First-principles data

In7Te10 (space group R32), at 3 GPa
functional: DFT (r2SCAN)
average volume per atom: 33.6 Å³ per atom
observed: In7Te10 (R32) at ambient pressure: volume 35.52 Å³/atom (diffraction)

Au$_4$Bi$_4$Sr (space group I4/m, tetragonal)
functional: DFT (PBEsol)
enthalpy of formation: -0.25 eV/atom

Ag$_2$Ga$_2$STe$_3$ (space group P1, triclinic), P1 ordered phase, 58% dissimilar pairs
functional: PBE0
remark: doubtful: it includes the strain energy of another functional's geometry
relative energy vs. C2 ordering: 61.50 meV/atom

La2Sc2HfZrPt4 (space group C222)
functional: HSEsol+SOC
electronic density of states near the Fermi level (within about 0.2 eV): 0.617 states/eV per atom

RbLaS₂ (space group R3̄m), on the lattice of RbLaSe2
functional: rMGGAC
remark: doubtful
harmonic average of the effective mass of holes over crystal directions: 0.964 m_e

As$_2$CrTi (space group Pmc2$_1$, orthorhombic)
functional: MS-B86bl
remark: doubtful: it includes the strain energy of another functional's geometry
enthalpy of formation: -0.57 eV/atom

AlCuIrNb (space group F$\bar{4}$3m, cubic)
functional: DFT (r2SCAN)
lattice parameter a: 6.160 Å
crystal density: 10.67 g/cm³
mean nearest-neighbour (NN) spacing: 2.668 Å

NaTi2Cl6 (space group P-31m)
functional: DFT (PBEsol)
remark: doubtful: it relaxed to a cell whose proportions differ from the given one's by over 8%; without LO-TO splitting
highest Γ-point phonon frequency: 348 cm^-1

Co$_2$FeRh (space group I4/mmm, tetragonal)
functional: DFT (r2SCAN)
remark: doubtful: it includes the strain energy of another functional's geometry
structural energy difference relative to the I$\bar{4}$m2 form: 1.18 meV/atom

C$_3$GeSi$_3$Sn (space group P3m1, trigonal), -3% [0001] uniaxial strain
functional: GFN1-xTB (tight binding)
calculated E$_{gap}$: 0.00 eV

Pd4AuCuSn2 (space group Pmmm), -4.5% biaxial strain in the (001) plane, other dimensions held
functional: PET-OMat-S (machine-learned potential)
remark: without LO-TO splitting
highest Γ-point phonon frequency: 238 cm^-1

Ag$_5$Pt (space group C2/m, monoclinic)
functional: EAM (force field)
B$_0$: 115 GPa

CaI$_6$KNaSr (space group R3, rhombohedral)
functional: MACE-MPA-0 (machine-learned potential)
C$_{44}$: 6.68 GPa
VRH Poisson's ratio: 0.339
isotropic aggregate V$_P$: 2.457 km s⁻¹
polycrystalline transverse sound velocity: 1.213 km s⁻¹
Θ$_D$ (elastic): 113.8 K

BaCs$_2$Se$_4$Zn$_2$ (space group C2/m, monoclinic)
functional: BEEF-vdW
enthalpy of formation: -1.24 eV/atom

PSeU (space group P4/nmm, tetragonal), uniaxial ε_[001] = +2.4%, ε$_⊥$ = 0
functional: MACE-MPA-0 (machine-learned potential)
E(ε) − E(0): 4.204 meV/atom
longitudinal stress in uniaxial tension (+) or compression (−): 2.683 GPa

Cl$_2$GaI$_2$Y (space group P$\bar{1}$, triclinic), (001) in-plane biaxial strain of -2%
functional: DFT (PBEsol)
calculated smallest valence-to-conduction band gap at the same k-point: 1.558 eV

CsO$_8$Sb$_2$Ta (space group C2/m, monoclinic)
functional: DFT (r2SCAN)
electron effective mass m*: 0.90 m_e

AlF$_6$K$_2$ (space group P$\bar{3}$m1, trigonal), at 10 GPa
functional: WC
electronic density of states near the Fermi level (within about 0.2 eV): 1.270 states/eV per atom

O$_7$Sb$_2$Zn$_2$ (space group C2/m, monoclinic), +2.4% [001] uniaxial strain
functional: DFT (PBEsol)
average volume per atom: 14.5 Å³ per atom

Co$_3$Ir$_3$W$_2$ (space group P$\bar{6}$m2, hexagonal)
functional: DFT (PBEsol)
lattice parameter a: 5.352 Å
lattice constant c: 4.184 Å
crystal density: 17.93 g/cm³
mean nearest-neighbour (NN) spacing: 2.595 Å

CmPt$_2$ (space group Fd$\bar{3}$m, cubic)
functional: DFT (PBEsol)
electronic density of states near the Fermi level (within about 0.2 eV): 0.502 states/eV per atom
highest spin moment of any atom: 6.692 μB

cubic antiperovskite Ca3GeO (space group Pm-3m), +3% biaxial strain in the (001) plane
functional: WC
E(ε) − E(0): 15.30 meV/atom
⟨σ$_∥$⟩ (tension positive): 3.843 GPa

Ga6PAs5 (space group C2)
functional: DFT (r2SCAN)
electron effective mass m*: 0.06 m_e

C$_4$H$_8$N$_2$OS (space group P2$_1$/c, monoclinic)
functional: HSE06+D3(BJ)
remark: without LO-TO splitting
highest Γ-point phonon frequency: 3559 cm^-1

FeLa$_2$O$_6$Sc (space group P$\bar{6}$m2, hexagonal)
functional: SOGGA
average volume per atom: 17.7 Å³ per atom

AsLaPd$_6$ (space group P4/mmm, tetragonal)
functional: MACE-MPA-0 (machine-learned potential)
Voigt–Reuss–Hill shear modulus: 30.45 GPa
E$_{Hill}$: 84.80 GPa
C$_{11}$: 162.5 GPa
C$_{12}$: 108.5 GPa
C$_{13}$: 118.9 GPa
C$_{33}$: 166.6 GPa

Ni$_3$Te$_4$ (space group R$\bar{3}$m, rhombohedral), at 15 GPa
functional: DFT (PBEsol)
average volume per atom: 17.3 Å³ per atom

zinc blende CdSe (space group F$\bar{4}$3m, cubic), (110) in-plane biaxial strain of +2.4%
functional: mBEEF
average volume per atom: 30.1 Å³ per atom
observed: unstrained CdSe (P63mc): volume 28.05 Å³/atom (diffraction)

O$_8$TiV$_2$W (space group Cm, monoclinic)
functional: PET-OMat-S (machine-learned potential)
remark: without LO-TO splitting
highest Γ-point phonon frequency: 874 cm^-1

AgSbF6 (space group Fm-3m)
functional: SevenNet-l3i5 (machine-learned potential)
enthalpy of formation: -2.09 eV/atom

C$_{10}$H$_4$Sb$_2$S$_2$ (space group P2$_1$/c, monoclinic)
functional: r2SCAN+SOC
electronic density of states near the Fermi level (within about 0.4 eV): 0.083 states/eV per atom

Al$_4$Ba$_2$Ga$_3$Ge (space group P$\bar{4}$m2, tetragonal), (001) in-plane biaxial strain of +3%
functional: rMS-RPBEl
electronic density of states near the Fermi level (within about 0.2 eV): 0.271 states/eV per atom